Compound  Space group  Case  measured  Functional  Remark  Result
potassium lutetium sulfide  P6_3/mmc  -  -  hybrid DFT (HSE06)  -  computed smallest direct gap 4.262 eV; hole mass (harmonic mean over directions) 0.605 m_e
zircon-type scandium orthophosphate  I4_1/amd  +1.6% uniaxial strain along [100]  -  DFT-PBEsol  doubtful  electron effective mass 4.12 electron masses
VMo2O8  P-3m1  -  -  TASK  -  computed band gap 0.0 eV
MoPt5  P-62m  -  -  hybrid DFT (HSE06)  -  computed band gap 0.0 eV
Ca2Cd4Zn3Ga  P-4m2  -  -  DFT (LDA)  doubtful: it includes the strain energy of another functional's geometry  formation energy -0.2 eV per atom
Ca3Mo2O7  I4/mmm  on the lattice of Ca3Mn2O7  -  hybrid DFT (HSE06)  -  computed band gap 0.0 eV
O  P42/mnm  -  -  SCAN0  -  magnetic moment 1.0 μB per atom
AlBiTe  Pnma  -  -  DFT (r2SCAN)  -  lattice constant a 16.79 Å; lattice constant b 4.228 Å; lattice constant c 5.600 Å; density 6.074 g/cm³; mean distance to the nearest neighbour 2.711 Å
MgTiNi4  F-43m  -  -  DFT-PBEsol  -  Poisson's ratio (Hill average) 0.292; longitudinal speed of sound in a polycrystal 6.419 km/s; transverse speed of sound in a polycrystal 3.478 km/s; elastic Debye temperature 501.0 K
WAs2  C2/m  +1.2% biaxial strain in the (100) plane  -  DFT (r2SCAN)  -  reflectance at 589 nm 46.06 %; refractive index at 589 nm 4.328; extinction coefficient at 589 nm 1.926; refractive index at 193 nm 1.889; extinction coefficient at 193 nm 3.061
CdPb2SnS4  C2/m  on the lattice of MgPb2SnS4  -  DFT-PBEsol  -  bulk modulus 70 GPa
Mn4GaC2As  P-6m2  spins ferromagnetic  -  BEEF-vdW  -  magnetic moment 1.0 μB per atom
CoAsS  P213  -  CoAsS (Pca21): volume = 14.51 Å³/atom (diffraction)  DFT (r2SCAN)  -  volume 14 Å³ per atom
GaSnBi2  Fm-3m  -  -  SevenNet-l3i5 (machine-learned potential)  -  volume 28 Å³ per atom
ordered Sn0.5Ge0.5Se  Pmn2_1  +1% uniaxial strain along [100]  -  DFT (r2SCAN)  doubtful  electron effective mass 0.31 electron masses
GdScSi  I4/mmm  -  a = 4.234, c = 15.443 Å (powder X-ray diffraction)  DFT-PBEsol  -  lattice constant a 4.167 Å; lattice constant c 15.45 Å; density 5.701 g/cm³; mean distance to the nearest neighbour 2.910 Å; shortest distance from Gd to its first shell of neighbours 3.037 Å; longest distance from Gd to its first shell of neighbours 3.056 Å